DFT results

| formula | space group | case | functional | volume [Å³/atom] | lab value |
|---|---|---|---|---|---|
| hafnium carbide (HfC) | P63/mmc | - | PET-OMAD-S (machine-learned potential) | 14.7 | - |
| InGaAsBi | Pmm2 | - | PET-OMAD-S (machine-learned potential) | 29.8 | - |
| CuAlW2O8 | P2 | - | MACE-MPA-0 (machine-learned potential) | 11.0 | - |
| InLu3O6 | Pm | - | r2SCAN | 14.1 | - |
| HfWTi2C4 | C2/m | - | SevenNet-0 (machine-learned potential) | 10.8 | - |
| Ba3ZrTi2O9 | P4mm | -1% uniaxial strain parallel to [001] | PBEsol | 13.3 | - |
| MnCoPd3Ni3 | P4mm | -2% uniaxial strain parallel to [001] | PET-OMat-S (machine-learned potential) | 12.9 | - |
| NiSi2 | Fm-3m | - | GFN1-xTB (tight binding) | 15.0 | volume 13.17 Å³/atom (diffraction) |
| Mg3Zn2O5 | I4/mmm | at 5 gigapascals | rigid-ion Morse (force field) | 9.1 | - |
| hafnium silicate (HfSiO4) | P2 | - | r2SCAN | 18.4 | HfSiO4 (I41/amd): volume 10.73 Å³/atom (diffraction) |
| rutile WO2 | P42/mnm | - | PBE | 11.3 | WO2 (P21/c): volume 11.09 Å³/atom (diffraction) |
| bismuth scandate (BiScO3) | Pnma | +1.5% uniaxial strain parallel to [100] | SevenNet-l3i5 (machine-learned potential) | 13.4 | unstrained BiScO3 (C2): volume 13.73 Å³/atom (diffraction) |
| HfZr | P-6m2 | -1.5% biaxial strain parallel to (0001) | PET-OMat-S (machine-learned potential) | 22.5 | - |
| Ba3B | P63/mcm | - | PBE+D3(BJ) | 46.5 | - |
| InBSb2 | R3m | - | r2SCAN+D3(BJ) | 25.8 | - |
| GaY3N4 | P3m1 | - | revPBE | 17.0 | - |